According to PBEsol, orthorhombic CHfMo3N3 (space group Amm2) has a cell volume per atom of 10 A^3/atom.
At the MACE-MPA-0 (machine-learned potential) level, monoclinic As4NbTa (space group Cm) (-3% uniaxial strain along [001]) shows a cell volume per atom of 18 A^3/atom.
At the HSE06 level, monoclinic GeSiTi2 (space group P2/m) shows a cell volume per atom of 15 A^3/atom.
According to r2SCAN, In2NAs (space group P3m1) has a cell volume per atom of 21 A^3/atom.
Measurements on CaF2 (Fm-3m) find a volume of 13.59 Å³/atom (diffraction). At the PBEsol level, fluorite CaF2 shows a cell volume per atom of 13 A^3/atom.
According to GFN1-xTB (tight binding), SnPbGe3Si3 (space group Pm) has a cell volume per atom of 26 A^3/atom.
According to Stillinger-Weber (force field), monoclinic CdS4Te2Zn5 (space group Cm) has a cell volume per atom of 23 A^3/atom.
At the PBEsol level, orthorhombic AlAs2B2P (space group Imm2) shows a cell volume per atom of 16 A^3/atom.
According to r2SCAN, tetragonal AuPtW (space group P4/nmm) has a cell volume per atom of 16 A^3/atom.
According to GAM, orthorhombic Hg3SeTe3Zn (space group Pmm2) (+0.8% biaxial strain in the (001) plane) has a cell volume per atom of 36 A^3/atom.
According to LDA, L12 Ir3Sc has a cell volume per atom of 14 A^3/atom.
According to MACE-MPA-0 (machine-learned potential), trigonal CdCl2H2MgO2 (space group P3m1) has a cell volume per atom of 15 A^3/atom.
At the rVV10 level, trigonal Hf2Se3Te3Ti (space group P3m1) (at 1.5 GPa) shows a cell volume per atom of 26 A^3/atom.
According to r2SCAN, orthorhombic C4Nb2TaTi (space group Pmmm) has a cell volume per atom of 11 A^3/atom.
At the WC level, orthorhombic Si6V2W (space group C222) shows a cell volume per atom of 13 A^3/atom.
At the r2SCAN level, TiAlC2 (space group P4/mmm) shows a cell volume per atom of 10 A^3/atom.
At the vdW-DF level, orthorhombic CsCuF5 (space group Immm) shows a cell volume per atom of 17 A^3/atom.
At the r2SCAN level, orthorhombic AsBGaSb (space group Pmm2) shows a cell volume per atom of 21 A^3/atom.
According to r2SCAN+rVV10, orthorhombic B2FeMn2 (space group Cmmm) has a cell volume per atom of 9 A^3/atom.
According to PBEsol, BaCu2B2 (space group I4/mmm) has a cell volume per atom of 16 A^3/atom.
According to GFN1-xTB (tight binding), orthorhombic Al3As2P (space group Imm2) (+1.5% biaxial strain in the (001) plane) has a cell volume per atom of 22 A^3/atom.
At the r2SCAN level, cubic BaIn2O6Sr (space group Fm-3m) shows a cell volume per atom of 15 A^3/atom.
According to r2SCAN, cubic InIrOsTi (space group F-43m) has a cell volume per atom of 16 A^3/atom.
According to HSE06, tetragonal AlAs5In4 (space group I-4) has a cell volume per atom of 27 A^3/atom.